First-principles data

orthorhombic Ag2SnSiTe4 (Fmm2, No. 42)
functional: r2SCAN and r2SCAN+rVV10
electronic permittivity: 12.9
ionic permittivity: 5.40
refractive index: 3.59
birefringence: 1.384
reflectance below the gap: 0.319
electronic polarisability: 47.5 Å³ per formula unit

rhombohedral CsDyS2 (R-3m, No. 166)
functional: HSE06
electronic permittivity: 4.52
refractive index: 2.13
birefringence: 0.112
reflectance below the gap: 0.130
electronic polarisability: 14.7 Å³ per formula unit

monoclinic Bi3TiSbO9 (P21, No. 4)
functional: r2SCAN
electronic permittivity: 5.59
ionic permittivity: 45.0
refractive index: 2.36
birefringence: 0.072
reflectance below the gap: 0.164
electronic polarisability: 26.9 Å³ per formula unit

garnet-type Ca3Fe2Ge3O12
functional: HSE06
electronic permittivity: 3.72
refractive index: 1.93
birefringence: 0.000
reflectance below the gap: 0.101
electronic polarisability: 26.7 Å³ per formula unit
experiment: refractive index = 1.932 (powder, at 589 nm, grain immersion)